Calculations on Ba2MnIn2O6 (space group R-3m) with r2SCAN+rVV10 yield a net magnetic moment of 0.27 μB/atom. With HISS, we obtain for NpSn₃ (space group Pm3̄m, cubic) a computed band gap of 0.00 eV. Measurements on NpSn3 (Pm-3m) find a band gap of 0 eV (a metal, no gap). Calculations on Ba₂Sc₂Sn₂O (space group I4/mmm, tetragonal) with MACE-MPA-0 (machine-learned potential) yield a bulk modulus of 41 GPa. Calculations on YLuCr₂O₈ (space group I4̄m2, tetragonal) (AFM, alternating (001) planes) with WC yield a density of states within about 0.4 eV of the Fermi level of 0.431 states/eV per atom and a largest spin moment on one atom of 0.803 μB. Calculations on LaB₆ (space group Pm3̄m, cubic) with PET-OMat-S (machine-learned potential) yield a formation energy of -0.55 eV/atom. Experimentally, LaB6 (Pm-3m) has a formation enthalpy of -400.4 kJ/mol (298 K, solution calorimetry in Pt). With rVV10, we obtain for C₂₀H₁₆Br₂ (space group P1̄, triclinic) a volume of 10.2 Å³/atom. In experiments on it, the volume is 10.60 Å³/atom (133 K, diffraction). With HSE06 hybrid DFT, we obtain for ZrSn5Ga2O2 (space group Amm2) a volume of 20.6 Å³/atom. With HSE06+D3, we obtain for C5H10N2O7P2 (space group P-1) (at 4 GPa) a computed smallest direct gap of 6.272 eV. With HSE06 hybrid DFT, we obtain for TiWAl₁₀ (space group P312, trigonal) a bulk modulus of 116 GPa. Calculations on ZrVS3Se (space group Pm) with HSE06 hybrid DFT (remark: doubtful: it includes the strain energy of another functional's geometry) yield a formation energy of -1.29 eV/atom. Calculations on Rb5AgAs2 (space group R-3m) with PET-OMat-S+D3(BJ) (machine-learned potential) (remark: without LO-TO splitting) yield a highest zone-center phonon frequency of 200 cm-1. Calculations on V₂Co₄PtGeSi₄ (space group I4mm, tetragonal) (under 7.5 GPa pressure) with GGA-PBEsol yield a computed band gap of 0.00 eV. With B3LYP, we obtain for Zr₂TiS₄Se₂ (space group Cm, monoclinic) a computed band gap of 1.45 eV. With r2SCAN meta-GGA, we obtain for rutile (TiO₂) a volume of 10.4 Å³/atom. When it is measured, the volume is 10.41 Å³/atom (diffraction). Calculations on Sc₂MoO₆ (space group I4̄2m, tetragonal) (using the Lu₂MoO₆ cell parameters) with LAK yield a computed band gap of 3.58 eV. With HSE06 hybrid DFT, we obtain for Al₃BAs₄ (space group R3m, rhombohedral) a volume of 20.6 Å³/atom. Calculations on SnAsS₃ (space group C2/m, monoclinic) with evGW0@r2SCAN yield a computed smallest direct gap of 2.270 eV and a median energy of the optical transitions of 4.759 eV. With r2SCAN meta-GGA, we obtain for LuScNb₂Si₂ (space group P4mm, tetragonal) a lattice constant a of 3.935 Å, a lattice constant c of 7.434 Å, a density of 6.663 g/cm³ and a mean distance to the nearest neighbour of 2.776 Å. With TASK, we obtain for HfPtS₄ (space group P1, triclinic) (remark: doubtful) a hole mass (harmonic mean over directions) of 1.462 m_e. Calculations on YCr₂Ga₂ (space group I4/mmm, tetragonal) with GGA-PBEsol yield a net magnetic moment of 0.00 μB/atom. With B1WC, we obtain for SnGeSe₂ (space group C2/m, monoclinic) (+2% axial strain in the [0001] direction) a computed band gap of 0.38 eV. Calculations on BaSr₂Ti₃O₉ (space group P4/mmm, tetragonal) (ε_biax = +2% in the (100) plane) with rigid-ion Morse (force field) yield an energy relative to the unstrained cell of 6.784 meV/atom and a mean in-plane stress, positive in tension of 4.275 GPa. With r2SCAN+rVV10, we obtain for AgPbOBr (space group P4/nmm, tetragonal) (under 1 GPa pressure) a lattice constant a of 3.902 Å, a lattice constant c of 13.23 Å, a density of 6.773 g/cm³, a mean distance to the nearest neighbour of 2.551 Å, a shortest distance from O to its first shell of neighbours of 2.299 Å and a longest distance from O to its first shell of neighbours of 2.299 Å. Calculations on Co₃Ga₂B₂ (space group Cmmm, orthorhombic) with r2SCAN meta-GGA yield an elastic Debye temperature of 463.2 K.